Computed values

α-Fe2O3 (R-3c), (11-20) surface plane, 7.0 Å thick film by PBEsol (remark: doubtful: the cells may be in different spin or electronic states, so their differences needn't come from the stated change) -> surface energy per unit area 1.4 J m-2 [experimental value: Fe2O3 (R-3c): mean surface energy = 1.357 J/m²]
Hf5ZrTi2N4 (P1), neutral Hf-on-Ti antisite, 36-atom cell by vdW-DF3-opt1 -> DOS within ~0.4 eV of E_F 0.473 states/eV per atom
anatase (TiO2), (101) surface plane, 7.0 Å thick film by r2SCAN -> valence band maximum below the vacuum level 8.0 eV [experimental value: ionisation energy = 8.07 eV ((101) face, photoelectron spectroscopy)]
CaAg2GeF8 (Cmmm) by GW (G0W0 from r2SCAN) -> calculated widest gap in the density of states around E_F 5.070 eV, calculated E_gap (HOMO-LUMO) 5.070 eV
Al1 Cl6 Sc1 (R3), neutral Cl-on-Al antisite defect, simulation box of 32 atoms by LDA -> net magnetic moment of the simulation cell (spin only) 2.001 μB, largest atomic spin magnetic moment 0.309 μB
S1 Se2 Te2 Zn5 (Cm), (010) surface plane, 6.1 Å thick film by HISS -> valence band maximum below the vacuum level 6.3 eV
Co1 Sc4 (I4/m), (101) surface plane, 5.9 Å thick film by LDA -> DOS within ~0.2 eV of E_F 1.590 states/eV per atom
Mo1 Nb1 Te8 W2 (P3m1) by HSE06 -> DOS within ~0.4 eV of E_F 0.239 states/eV per atom
PtZn3 (I4/mmm) by r2SCAN -> DOS within ~0.2 eV of E_F 0.218 states/eV per atom, average electron speed at the Fermi level 10.28 10⁵ m/s
La2PtAs (Cmcm), (001) surface, 8.7 Å film by r2SCAN -> mean nearest-neighbour distance 2.918 Å, film thickness t from the outermost nuclear positions 6.698 Å, closest atom–atom distance 2.892 Å
Ga4 La1 Sc2 (Immm), (100) surface plane, 8.1 Å thick film by HSE03 (remark: doubtful: it includes the strain energy of another functional's geometry) -> surface energy per unit area 1.4 J m-2
Ag1 Cu2 Ni1 (R-3m), (11-20) surface plane, 3.9 Å thick film by LDA -> total magnetic moment per atom 0.1 Bohr magnetons per atom